First-principles data

formula, space group, system, theory, volume per atom [Å3/atom], experiment
LiAuSb, F-43m, -, DFT (r2SCAN), 22, -
Al6PAs5, P3m1, -, DFT (PBE), 23, -
SrCaTiSnO6, Pmmm, -, DFT (PBEsol), 12, -
ErNi9Ge2, I41/amd, -, DFT (PBE), 13, -
Ba2Ag2CS, P-6m2, -, DFT (PBEsol), 23, -
zirconium silicate (ZrSiO4), I-4m2, -, DFT (r2SCAN), 11, ZrSiO4 (I41/amd): volume 10.90 Å³/atom (diffraction)
BaSrHfTiO6, P4/nmm, -0.75% biaxial strain parallel to (001), CHGNet 0.3.0 (machine-learned potential), 14, -
1T-tin diselenide, P-3m1, -, PBE+D3(BJ), 26, volume 25.64 Å³/atom (diffraction)